DFT results

Calculations on Li3Sc3AlGe2 (P-62m, hexagonal) with isotropic Eliashberg theory in PBEsol yield an isotropic Migdal–Eliashberg critical temperature of 0.0 K.

With optB86b-vdW, we obtain for Li4AgI (R-3m, rhombohedral) a V/N of 20 Å3/atom.

Calculations on cubic double perovskite Sr2ZnWO6 with HSE yield a calculated direct band gap of 4.64 eV.

With r2SCAN+rVV10, we obtain for olivine-type CaMgGeO4 (remark: without LO-TO splitting) a highest optical phonon frequency at Γ of 783 1/cm.

With r²SCAN, we obtain for Zr5As3P (P63/mcm, hexagonal) a crystal density of 7.10 g/cm3, an energy relative to competing phases of 130 meV/atom, an atomization energy per atom of 5.70 eV/atom and a Fermi-level density of states of 0.52 per eV per atom.

Calculations on MnCoGa2 (I4/mmm) with r²SCAN yield a formation enthalpy of -0.1 eV/atom.

With Pollmann-Büttner model on PBEsol, with the ions' screening, we obtain for LiInS2 (Pmc21, orthorhombic) a direct exciton binding energy including phonon screening of 0.0543 eV and a phonon-screened direct exciton radius of 16.5 angstrom.

Calculations on Ca4P2O (I4/mmm) with r2SCAN+rVV10 yield a minimum optical phonon frequency at q = 0 of 110 1/cm, a frequency of the highest optical mode at the Γ point (LO–TO splitting included) of 513 1/cm and an average frequency ω_avg of the polar lattice vibrations of 141 1/cm.

Calculations on Bi2SeS2 (R-3m) (temperature: 300, bands: hse06, carriers: electrons, doping: 19) with strained cells' levels (r2SCAN, without spin-orbit coupling) yield a conduction-band deformation potential of 3.9 eV.

With r2SCAN+rVV10, we obtain for Bi2SnTe4 (R-3m, rhombohedral) a crystal density of 7.29 g/cm3, an energy relative to competing phases of 0 meV/atom and an atomization energy per atom of 2.93 eV/atom. As measured, Bi2SnTe4 (R-3m) has a density of 7.49 g/cm³ (trigonal, calculated from lattice parameters).

Calculations on Li5Nb5W3O24 (R3, rhombohedral) with r2SCAN, of the electrons alone, at long wavelengths yield a refractive index n of 2.250 and a birefringence magnitude of 0.049.

With GGA-PBEsol, we obtain for Li2MgCl4 (Pc, monoclinic) a net magnetic moment μ of 0.0 μB/atom.

Calculations on SrIrH7 (P212121, orthorhombic) with r2SCAN+rVV10 yield a crystal density of 5.58 g/cm3, an energy relative to competing phases of -17 meV/atom and an atomization energy per atom of 3.31 eV/atom.

Calculations on Sn3SeS2 (P21/c, monoclinic) with r²SCAN yield a formation enthalpy of -0.5 eV/atom.

Calculations on K2(IO3)(NO3) (R3) with r²SCAN (remark: without LO-TO splitting) yield a highest optical phonon frequency at Γ of 1374 1/cm.

Calculations on delafossite CuCrO2 with r2SCAN+U yield a V/N of 11 Å3/atom. Experimentally, CuCrO2 (R-3m) has a volume of 10.91 Å³/atom (diffraction).

With GGA-PBE, we obtain for Nb7Ru (Im-3m) a net magnetic moment μ of 0.0 μB/atom.

With r2SCAN+rVV10 with independent particles and HSE06's gap, where absorption reaches 1 per μm, we obtain for Rb2CdF4 (I4/mmm) (gap: HSE06, wavelength: 589, thickness: 500) (remark: by direct transitions alone, 1.27 eV above the indirect gap) an E(α = 1 μm⁻¹) of 7.18 eV.

Calculations on PdTeO3 (Pnma, orthorhombic) (temperature: 300) with Boltzmann equation in PET-MAD, on a structure that the potential relaxed and DFT didn't yield a MLIP-BTE ⟨κ_lat⟩ at 300 K of 4.16 W/m-K, a κL along the highest-κL direction (BTE, MLIP, 300 K) of 4.84 W/m-K, a min. principal κL (300 K, BTE, MLIP) of 2.89 W/m-K, a max/min LTC anisotropy at 300 K (MLIP-BTE) of 1.67, a mean lattice contribution to the thermal conductivity at 300 K with all elements monoisotopic (Boltzmann equation, machine-learnt potential) of 4.20 W/m-K and a phonon ⟨Γ/ω⟩ at 300 K (MLIP, BTE) of 2.3 %.

Calculations on NaAg2BiCl6 (C2/m) with r2SCAN+rVV10 yield a calculated direct band gap of 2.97 eV.

Calculations on Na2ZnGeS4 (C2/c) with r²SCAN yield a formation enthalpy of -1.0 eV/atom.

With r2SCAN+rVV10, we obtain for Ba3GeTeF5 (P-3m1) a V/N of 23 Å3/atom.

With Boltzmann equation in PET-MAD, on a structure that the potential relaxed and DFT didn't, we obtain for TaBO4 (I41/amd) (temperature: 300) a MLIP-BTE ⟨κ_lat⟩ at 300 K of 40.36 W/m-K, a κL along the highest-κL direction (BTE, MLIP, 300 K) of 46.06 W/m-K, a min. principal κL (300 K, BTE, MLIP) of 37.5 W/m-K, a max/min LTC anisotropy at 300 K (MLIP-BTE) of 1.23, a mean lattice contribution to the thermal conductivity at 300 K with all elements monoisotopic (Boltzmann equation, machine-learnt potential) of 40.51 W/m-K and a phonon ⟨Γ/ω⟩ at 300 K (MLIP, BTE) of 0.7 %.

Calculations on Zr3GeO8 (I-42m, tetragonal) with r²SCAN (remark: without LO-TO splitting) yield a highest optical phonon frequency at Γ of 763 1/cm.

Calculations on Li2HgCd (Fm-3m) with GGA-PBEsol yield a logarithmic average phonon frequency ω_log of 8.9 meV, a clean-limit London penetration depth of 30 nm, a clean-limit coherence length of 1414 nm and a λ × mean-squared phonon energy of 169 meV².

With optB86b-vdW, we obtain for Tl2SrS2 (R-3m, rhombohedral) a crystal density of 6.36 g/cm3 and an energy relative to competing phases of -1 meV/atom.

With PBEsol with the coupling to phonons, we obtain for CaRuSi (P4/nmm, tetragonal) a Sommerfeld coefficient of 3.14 mJ/(mol K²).

Calculations on TeIBr (P21/c) with optB86b-vdW yield a formation enthalpy of -0.1 eV/atom.

Calculations on Na2InO2F (P63/mmc, hexagonal) (temperature: 300) with Boltzmann equation in PET-MAD (on a structure that the potential relaxed and DFT didn't) yield a MLIP-BTE ⟨κ_lat⟩ at 300 K of 6.60 W/m-K, a κL along the highest-κL direction (BTE, MLIP, 300 K) of 8.60 W/m-K, a min. principal κL (300 K, BTE, MLIP) of 2.80 W/m-K, a max/min LTC anisotropy at 300 K (MLIP-BTE) of 3.07, a mean lattice contribution to the thermal conductivity at 300 K with all elements monoisotopic (Boltzmann equation, machine-learnt potential) of 6.70 W/m-K and a phonon ⟨Γ/ω⟩ at 300 K (MLIP, BTE) of 2.9 %.

With r²SCAN, we obtain for TiNb2Ge2 (Pmc21, orthorhombic) a net magnetic moment μ of 0.0 μB/atom.

Calculations on Ni2Po2Br (R-3m, rhombohedral) with r²SCAN yield a V/N of 23 Å3/atom.

With r2SCAN+rVV10, we obtain for 2D layered perovskite Cs3Sb2I9 a formation enthalpy of -1.0 eV/atom.